Calculated properties

Compound  Symmetry  Case  Theory  Cell volume per atom [Å³/atom]  experiment
orthorhombic Ca1 F1 H3 K2  #71  +1% biaxial strain in the (001) plane  DFT-r2SCAN  19.6  -
tetragonal potassium uranium oxide (K2UO4)  #139  -  r2SCAN+D3(BJ)  17.5  volume 17.62 Å³/atom (diffraction)